Computed values

formula & space group & case & functional & static relative permittivity & experiment \\
\hline
matlockite-type SrFCl & P4/nmm & - & DFT (PBEsol) & 8.6 & static permittivity = 8.2 (in the basal plane) \\
GaSc4N5 & I4/m & - & DFT (PBEsol) & 64.7 & - \\
KO$_{3}$Br & R3m, No. 160 & - & DFT (PBE) & 6.7 & static permittivity = 7.3 (295 K, dielectric measurement at 2 MHz) \\
MgBe$_{2}$N$_{2}$ & P-3m1, No. 164 & - & DFT-LDA & 11.4 & - \\
MgZnO2 & P3m1 & -3% biaxial strain in the (10-10) plane, other dimensions held & DFT (PBEsol) & 13.5 & - \\
YScSi2O7 & C2 & +3.6% biaxial strain in the (001) plane, other dimensions held & DFT (PBEsol) & 12.6 & - \\
Cs$_{2}$AgBiCl$_{6}$ double perovskite & - & - & DFT (PBE) & 15.2 & - \\
Al$_{5}$GaN$_{6}$ & P31m, No. 157 & - & r2SCAN meta-GGA & 8.4 & - \\
HfSnO4 & Pmma & - & r2SCAN meta-GGA & 6.4 & - \\
ScPb$_{2}$NbO$_{6}$ & Amm2, No. 38 & - & DFT (PBEsol) & 48.3 & - \\
zinc blende ZnS & F-43m & +1% biaxial strain in the (001) plane & DFT-LDA & 8.8 & unstrained ZnS (sphalerite, F-43m): static permittivity = 8.3 (mineral) \\
ScF$_{3}$ & P-3m1, No. 164 & under 12 GPa & DFT (PBEsol) & 12.9 & - \\